Calculations on a Pb substitutional on Ge (site 3 of 3) in K2Cu3Ge5O14 (No. 2) (substitution level 1/5) with PBEsol+D3(BJ) yield a theoretical largest energy gap near the Fermi level of 1.046 eV and a theoretical energy gap between occupied and unoccupied states of 0.000 eV. Calculations on a Sc2HfIn(110) slab (No. 123) (4.6-Å-thick slab) with DFT-PBEsol yield a specific surface energy of 1.26 J m⁻². Calculations on CsRb2Ag3Bi2 (No. 166) with DFT (r2SCAN) yield a theoretical largest energy gap near the Fermi level of 1.344 eV and a theoretical energy gap between occupied and unoccupied states of 1.344 eV. Calculations on a RhTaO4(001) slab (No. 13) (10.2-Å-thick slab) with hybrid DFT (HSE06) yield a theoretical Eg^dir of 2.358 eV. With r²SCAN+SOC, we obtain for an YbAl2Ge2(0001) slab (No. 164) (20.2-Å-thick slab) (remark: doubtful) a DOS near EF (about ±0.2 eV) of 2.728 states/eV per atom. With OFR2, we obtain for a (001) film of Ni2AuCu8 (with a thickness of about 11 Å, orientation given in the ordered crystal's own axes) a theoretical VBM–CBM gap of 0.00 eV. Calculations on Sc3Al2As3Se3 (No. 25) with DFT (r2SCAN) yield an electron band mass of 0.77 m_e. With hybrid DFT (HSE06), we obtain for the (100) surface of Hg2ZnS3 (Cmc21) (18.1 Å film) a mean nearest-neighbour distance of 2.406 Å, a distance between the top and bottom atomic planes of the slab of 16.26 Å and a minimum distance between any two atoms of 2.337 Å. With hybrid DFT (HSE06), we obtain for a neutral interstitial O atom in Ba6PN2 (No. 2) (relative to the pure elements, supercell of 36 atoms) (remark: doubtful: it includes the strain energy of another functional's geometry) a defect formation enthalpy ΔHf of -4.45 eV. Calculations on a neutral Sc self-interstitial in Sc3Se (No. 62) (32-site supercell) with HISS yield a DOS near EF (about ±0.4 eV) of 0.562 states/eV per atom. Calculations on AuCu2Zn (No. 139) with HSE12s yield a DOS near EF (about ±0.4 eV) of 0.234 states/eV per atom. Calculations on a scheelite-type calcium molybdenum oxide(101) slab (9.5-Å-thick slab) with HISS yield an ionization potential of 7.92 eV. Calculations on an In2S2Se(001) slab (No. 15) (14.9-Å-thick slab) with DFT (r2SCAN) yield an ionization potential of 6.69 eV. With HISS, we obtain for a BaBi3(111) slab (No. 221) (5.8-Å-thick slab) (remark: doubtful) a work function of 3.28 eV. With HISS, we obtain for URu2Si2 (No. 139) (remark: not the ground state) a theoretical VBM–CBM gap of 0.00 eV. In the lab, it shows a band gap of 0 eV (a metal, no gap). Calculations on a neutral F interstitial in HfTiSnS6 (Cm) (27-atom cell, from the pure elements) with rev-vdW-DF2 (remark: doubtful: it includes the strain energy of another functional's geometry) yield a defect formation enthalpy ΔHf of -2.09 eV. Calculations on a Sc3Te4(001) slab (No. 12) (12.6-Å-thick slab) with DFT (r2SCAN) yield a theoretical VBM–CBM gap of 0.00 eV. With DFT (LDA), we obtain for a tetragonal CsAgCl2(100) slab (5.0-Å-thick slab) an ionization potential of 5.86 eV. Calculations on Mg3Zr4 (I4/mmm) with PET-MAD-S 1.6 (machine-learned potential) yield an average volume per atom of 23.2 Å^3/atom. With AM05+U, we obtain for a Li substitutional on Fe (4-fold site) in triiron tetraoxide (No. 141) (substitution level 1/12) a DOS near EF (about ±0.4 eV) of 0.257 states/eV per atom, a spin polarization near the Fermi level of -100 %, a net μ_spin per cell of 53 μ_B and a largest local spin magnetic moment μ_spin of 4.375 μ_B. With DFT (r2SCAN), we obtain for the (100) surface of MgTiZn (P4/nmm) (7.9 Å film) a work function of 3.50 eV. Calculations on Te substituting for Se in a sheet of Th2S2SeH2 (1 in 4) with DFT (r2SCAN) yield an electron affinity (EA) of 4.28 eV. Calculations on a neutral Ir vacancy in Ru6IrAg (No. 123) (relative to the pure elements, supercell of 32 atoms) with r²SCAN+SOC (remark: doubtful: it includes the strain energy of another functional's geometry) yield a defect formation enthalpy ΔHf of 3.71 eV. Calculations on a neutral Zn vacancy (site 1 of 4) in Mg3HgZn4Te8 (P3m1) (48-atom cell) with r²SCAN+D4 (remark: doubtful: the moment doesn't fit the electron count, so bands are partly filled on this k-mesh) yield a net μ_spin per cell of 1.333 μ_B and a largest local spin magnetic moment μ_spin of 0.175 μ_B.